First-principles data

PBEsol gives MnIrB2P2 [P1] (at 6 GPa) (remark: doubtful: the cells may differ in a second way, such as a distortion that only some of them made, so their differences needn't come from the stated change) a longest Ir bond length in the first coordination shell of 2.139 Å and a relative volume variation of -3.108 %.
PBEsol gives rock-salt ScN [Fm-3m] (remark: without LO-TO splitting) a top zone-centre optical mode of 306 cm⁻¹. When ScN (Fm-3m) is measured, the highest zone-centre phonon is 340.7 cm⁻¹ (film, spectroscopic ellipsometry).
PBEsol predicts that AlGa2As3 (aluminum gallium arsenide) [P3m1] has a shear modulus (VRH average) of 41.87 GPa, a VRH Young's modulus of 104.8 GPa, a νH of 0.252, an empirical Vickers hardness estimate of 6.323 GPa and a vL (polycrystal) of 5.154 km/s.
revPBE gives A15 Nb3Pb [Pm-3n] (remark: doubtful: the average over energy may be far from the value at the Fermi level itself, and can even change the other way) a density of states N(E) averaged over approximately EF ± 0.2 eV of 1.414 states/eV per atom.
LDA predicts that ordered AlP0.75As0.25 [Amm2] (-3.6% biaxial strain in the (001) plane) has a theoretical minimum direct energy gap of 1.316 eV.
PBEsol gives LiNiP2O7 [C2] (+1.6% biaxial strain in the (100) plane, other dimensions held) a magnetization M of 0.09 μB/atom.
PBE+D3 predicts that ordered InSe0.75S0.25 [P-6m2] has an electron effective mass m* of 0.08 m0.
PBEsol predicts that ordered HfTa0.5Nb0.5C2 [Imma] (Imma order with 62% unlike pairs) has a volumetric mass density of 12.22 g/cm3, a mean distance to the closest neighbouring atom of 2.248 Å, a lattice constant a of 6.383 Å, a unit-cell parameter b of 9.047 Å and a unit cell dimension c of 6.389 Å.
PET-OMat-S (machine-learned potential) predicts that Cd3BiSbAs2 [P-6m2] has a formation energy of 0.16 eV/atom.
revPBE predicts that a two-dimensional (2D) nanosheet of CoBr2 (cobalt bromide) (+2.4% uniaxial strain along a shortest lattice vector) has a CBM depth below vacuum of 5.49 eV.
PET-OMAD-S+D3(BJ) (machine-learned potential) predicts that Mg3PAs [Cmme] (-3% biaxial strain in the (100) plane) has an energy relative to the unstrained structure of 16.67 meV atom⁻¹ and an average of the two in-plane principal stresses (tension taken as positive) of -4.301 GPa.
PBE predicts that GeSiO4 [P21] (+0.75% biaxial strain in the (001) plane) has a longest Ge bond length in the first coordination shell of 1.768 Å and an out-of-plane strain ε⊥ for the (001) orientation of -0.103 %.